compound; space group; system; theory; remark; volume [Å³ per atom]; measured
MoW2Se3Te3; P3m1; at 2 GPa; r2SCAN+rVV10; -; 22.3; -
BaNiGe3; I4mm; -; DFT-r2SCAN; -; 20.2; -
CaAg6Sb2; P4/mmm; -; DFT-HSE06; -; 22.0; -
tetragonal Co2B; I4/mcm, no. 140; uniaxially strained by -1% along [110]; HSE12s; doubtful: the cell isn't fully relaxed; 9.5; unstrained Co2B (I4/mcm): volume 8.85 Å³/atom (diffraction)
cubic Cr7Ge; Pm-3, no. 200; -; DFT-HSE06; -; 11.4; -
tetragonal SrMnSb2; P4/nmm, no. 129; -0.75% (001) biaxial strain; DFT-r2SCAN; -; 28.1; -
trigonal MgCd2S3; P3m1, no. 156; -; DFT-r2SCAN; -; 24.5; -
trigonal RbInMo2O8; P-3m1, no. 164; -; DFT-HSE06; -; 19.3; volume 18.62 Å³/atom (diffraction)
La3Pd4Cu4; Immm; +1.5% uniaxial strain along [100]; SevenNet-0 (machine-learned potential); -; 19.9; -
monoclinic Cu3Ag6In2; C2/m, no. 12; -; HSE12s+SOC; -; 17.1; -
tetragonal Ta6Mo; I4/mmm, no. 139; -3% (110) biaxial strain; PET-OMat-S (machine-learned potential); -; 17.4; -
tetragonal Sr4Zr3O10; I4/mmm, no. 139; uniaxially strained by +1% along [110]; rigid-ion Morse (force field); -; 15.0; -
trigonal MnFe3Al2; P-3m1, no. 164; -; DFT-r2SCAN; -; 12.5; -
tetragonal Sr2CaPBi; P4/mmm, no. 123; under 1.5 GPa pressure; PET-OMAD-S (machine-learned potential); -; 33.5; -
trigonal Nb3TeI7; P3m1, no. 156; -; PET-OMAD-S+D3(BJ) (machine-learned potential); -; 28.7; -
orthorhombic BaGa2B2O7; Cmcm, no. 63; -; DFT-r2SCAN; -; 12.4; volume 12.36 Å³/atom (diffraction)